GeSSe₇Sn₃, 2D slab, in-plane strain: +1%, biaxial
functional: DFT-PBEsol
remark: doubtful
ionisation energy: 6.01 eV

GaAl2As3 [Imm2], at 6 GPa
functional: DFT-PBEsol
hole effective mass (harmonic mean over directions): 0.215 m_0

SmFe6S8 [R-3]
functional: DFT-PBE
formation energy: -0.90 eV atom⁻¹

VMoCo2Si2 [P-4m2], at 6 GPa
functional: DFT-PBE
relative volume change: -2.802 %

Nb₂Se₅ [#139]
functional: MACE-MPA-0 (machine-learned potential)
frequency of the lowest Γ-point optical mode (negative values denote imaginary frequencies): -48.72 cm⁻¹

CrSBr [Pmmn]
functional: DFT (r2SCAN)
calculated energy band gap: 0.86 eV
expt.: optical gap = 1.37 eV (20 K, exciton resonance from polarised reflectance)

Mo₂SSe₃, 2D slab, in-plane strain: +0.75%, biaxial
functional: DFT-PBEsol
remark: doubtful
E_vac − E_CBM: 3.82 eV

MoN₂Ti [#164]
functional: DFT (r2SCAN)
remark: doubtful: it includes the strain energy of another functional's geometry
formation energy: -1.13 eV atom⁻¹